Calculated properties

With PBE, we obtain for Mg₂Cd₂Zn₃Se₇ (No. 160) a calculated minimum direct energy gap of 0.849 eV.
In experiments on HgGa2S4 (I-4), the smallest direct gap is 2.84 eV (thiogallate, 300 K, optical). Calculations on defect chalcopyrite HgGa2S4 (I-4) with HSE06@PBE yield a calculated minimum direct energy gap of 2.681 eV.
Calculations on HfSn₂GeO₈ (No. 47) (+0.8% biaxial strain in the (100) plane) with LDA yield a calculated minimum direct energy gap of 1.086 eV.
With HSE03, we obtain for Hf2ZrTiS8 (P-42m) a calculated minimum direct energy gap of 1.338 eV.
With PBEsol+D3(BJ), we obtain for Ag2ZnSnS4 (I-42m) (+0.8% biaxial strain in the (100) plane) a calculated minimum direct energy gap of 0.256 eV.
Calculations on AuLi₇O₄ (No. 166) (at 4 GPa) with PBE0@PBE yield a calculated minimum direct energy gap of 5.174 eV.
As measured, unstrained NaBr (Fm-3m) has a band gap of 7.1 eV. With r²SCAN+D3(BJ), we obtain for rock-salt NaBr (Fm-3m) (+1.5% biaxial strain in the (111) plane, other dimensions held) a calculated minimum direct energy gap of 4.937 eV.
Calculations on BaH₂ (No. 225) with GW (G0W0 from LDA) yield a calculated minimum direct energy gap of 3.794 eV.
With HSE06@PBE, we obtain for HgSO₄ (No. 216) (at 4 GPa) a calculated minimum direct energy gap of 4.403 eV.
Experiment gives unstrained NaNbO3 (Pbcm) a smallest direct gap of 4.45 eV (295 K, spectroscopic ellipsometry). Calculations on NaNbO₃ (No. 33) (+1.5% biaxial strain in the (001) plane) with PBE yield a calculated minimum direct energy gap of 2.722 eV.
As measured, unstrained LiBiO3 (Pccn) has an optical gap of 1.8 eV (diffuse reflectance). Calculations on LiBiO3 (R-3c) (on the lattice of LiNbO3) with HSE06@PBE yield a calculated minimum direct energy gap of 2.333 eV.
With HSE06@PBE, we obtain for MgCd3S2Se2 (P3m1) a calculated minimum direct energy gap of 1.770 eV.
With PBE+D3(BJ), we obtain for Ba₂Cd₂BiAsF₂ (No. 99) a calculated minimum direct energy gap of 0.482 eV.
Experiment gives unstrained HfO2 (monoclinic, P21/c) a smallest direct gap of 5.61 eV (powder, 300 K, diffuse reflectance). With r2SCAN, we obtain for o-HfO₂ (No. 29) (+3% uniaxial strain along [100]) a calculated minimum direct energy gap of 5.118 eV.
Calculations on ordered Si₀.₅Ge₀.₅ (No. 9) with HSE06 (remark: doubtful: the step to a band edge, which was taken from another method's bands, may not hold here) yield a calculated minimum direct energy gap of 1.087 eV.
As measured, unstrained NiO (R-3m) has a band gap of 4.0 eV (powder, O K-edge x-ray emission and absorption). Calculations on NiO (No. 131) (-2% uniaxial strain along [100]) with HSE06 yield a calculated minimum direct energy gap of 2.232 eV.